Simulation summary

compound	symmetry	case	theory	calculated E$_g$ (direct) [eV]	lab value
trigonal Ca$_2$Zn$_2$S$_3$Se	P3m1, no. 156	-	HSE06@PBE	2.492	-
In3P2As	I-4m2	(100) surface, 8.5 Å film	PBE+D3(BJ)	1.000	-
tetragonal MgPbO$_2$ (100)	P4/nmm, no. 129	6.0 Å film	HSE06@PBE	2.650	-
rhombohedral CdCl$_2$ (cadmium dichloride)	R$\bar{3}$m, no. 166	-	HSE06	5.088	band gap = 6.4 eV (single crystal, near-normal-incidence reflectance)